Simulation summary

## Na3AlP2 [Ibam]
HSE results
theoretical energy gap: 2.19 eV

## triclinic KSb₂Se₄ [P1̄]
HSE results
theoretical energy gap: 1.61 eV

## tetragonal SrPrCoO₄ [I4mm]
HSE results
remark: 4f levels left out
theoretical energy gap: 2.88 eV

## cubic Ba₂CePtO₆ [Fm3̄m]
HSE results
theoretical energy gap: 3.16 eV

## monoclinic LiLa(CN₂)₂ [P2₁/m]
HSE results
theoretical energy gap: 4.27 eV

## orthorhombic Mn₃OF₅ [Cmmm]
HSE results
theoretical energy gap: 2.35 eV

## monoclinic Cu₂Al₂Te₃S [C2]
DD-r2SCANH with spin-orbit coupling results
theoretical energy gap: 2.09 eV

## Ba3GaO5 [Pnma]
HSE results
theoretical energy gap: 0.00 eV

## NaCl-type CdTe
r2SCAN+rVV10 results
theoretical energy gap: 0.00 eV
experiment: CdTe (sphalerite, F-43m): band gap = 1.5 eV (at Γ)

## rhombohedral Mg₃Al₂Se₆ [R3̄m]
DD-r2SCANH with spin-orbit coupling results
theoretical energy gap: 2.71 eV

## monoclinic Pb₃ZnNb₂O₉ [Cm]
G0W0 with spin-orbit coupling results
theoretical energy gap: 3.74 eV

## tetragonal CaCuSeF [P4/nmm]
DD-r2SCANH with spin-orbit coupling results
theoretical energy gap: 3.08 eV

## Sc6BeTe2 [P-62m]
r2SCAN+rVV10 results
theoretical energy gap: 0.00 eV

## orthorhombic CdZn₄Se₄S [Imm2]
r2SCAN+rVV10 results
theoretical energy gap: 1.76 eV

## CaCu5-type YCo₅
r²SCAN results
theoretical energy gap: 0.00 eV

## rhombohedral GaAlO₃ [R32]
HSE results
theoretical energy gap: 6.03 eV
experiment: GaAlO3 (alloy, R-3c): band gap = 6.45 eV (film, XPS energy-loss onset)

## 3R-NbS₂
r2SCAN+rVV10 results
theoretical energy gap: 0.20 eV
experiment: NbS2 (phase not stated): band gap = 0 eV (a metal, no gap)

## monoclinic Ba₂MnO₃ [C2/c]
r²SCAN results
theoretical energy gap: 2.07 eV

## monoclinic Ge₃SbTe₆ [P2₁/m]
r2SCAN+rVV10 results
theoretical energy gap: 0.00 eV

## triclinic CaGa₂Si₂O₈ [P1̄]
HSE results
theoretical energy gap: 6.02 eV

## triclinic CsSnSe₃ [P1̄]
HSE results
theoretical energy gap: 1.89 eV

## Mg2TeS [R3m]
r2SCAN+rVV10 results
theoretical energy gap: 2.05 eV

## MgZn2S3 [Cc]
HSE results
theoretical energy gap: 3.73 eV

## trigonal Mg₃Nb₆O₁₁ [P3̄m1]
DD-r2SCANH with spin-orbit coupling results
theoretical energy gap: 1.44 eV

## tetragonal Ca₄ZnO₅ [I4]
G0W0 with spin-orbit coupling results
theoretical energy gap: 5.47 eV

## hexagonal Ba₃GaN₃ [P6₃/m]
HSE results
theoretical energy gap: 1.17 eV

## Ba3Y2O6 [I4/mmm]
HSE results
theoretical energy gap: 3.99 eV

## rhombohedral Y₄CuTe₃ [R3̄m]
HSE results
theoretical energy gap: 0.00 eV

## ilmenite AgSbO₃ [R3̄]
r2SCANh results
theoretical energy gap: 1.62 eV
experiment: band gap = 2.5 eV (ilmenite, ceramic, 300 K, spectroscopic ellipsometry)

## rhombohedral Ba₂SrTeO₆ [R3̄]
r²SCAN results
theoretical energy gap: 4.26 eV

## chalcopyrite AgGaTe₂
evGW0 results
theoretical energy gap: 1.35 eV
experiment: band gap = 1.32 eV (chalcopyrite, 300 K)

## rhombohedral CdGaPS [R3m]
DD-RSH-CAM with spin-orbit coupling results
theoretical energy gap: 2.34 eV